According to GGA-PBEsol, cubic ordered Sr₀.₂₅Ca₀.₇₅Te (Pm3̄m) has a calculated band gap of 1.4 eV.
At the r²SCAN level, L12 scandium trialuminide (ε_biax = +0.8% in the (111) plane) shows a volume of 17 Å³ per atom.
At the SevenNet-l3i5+D3(BJ) (machine-learned potential) level, LiAsO3 (R-3c) shows an elastic constant C44 of 19.61 GPa, a Poisson's ratio (Hill average) of 0.272, a longitudinal speed of sound in a polycrystal of 4.363 km/s, a transverse speed of sound in a polycrystal of 2.441 km/s and an elastic Debye temperature of 365.7 K.
At the PET-OMat-S (machine-learned potential) level, c-boron phosphide (ε_biax = +2.4% in the (001) plane, all other strains zero) shows an energy relative to the unstrained cell of 15.21 meV/atom and a mean in-plane stress, positive in tension of 8.301 GPa.
According to r²SCAN, rutile osmium dioxide (ε_biax = +3% in the (001) plane) has a density of states within about 0.2 eV of the Fermi level of 0.513 states/eV per atom, a Drude plasma energy (mean over directions) of 3.275 eV, a Drude plasma energy (in the basal plane) of 3.320 eV, a Drude plasma energy (along c) of 3.185 eV, a resistivity times mean free path, ρλ (mean over directions) of 16.05 10⁻¹⁶ Ω m² and a resistivity times mean free path, ρλ (in the basal plane) of 15.63 10⁻¹⁶ Ω m².
According to LDA, rock-salt calcium selenide (ε_biax = -1.2% in the (001) plane) has a calculated band gap of 1.7 eV. When unstrained CaSe (NaCl type, Fm-3m) is measured, the band gap is 3.85 eV (single crystal, 2 K, indirect, X conduction band to Γ valence band).
At the GGA-PBEsol level, 3R-CaSi2 (R-3m) shows a resistivity at 300 K of 35 μΩ cm. Experiment gives it a resistivity of 33.2 μΩ cm (3-layer polytype, polycrystal, 273 K).
At the WC level, rhombohedral NaN₃ (sodium azide) (R3̄m) (input structure in space group R3m) shows an energy of formation of -0.1 eV per atom. When NaN3 (R-3m) is measured, the formation enthalpy is 21.3 kJ/mol (at 298 K).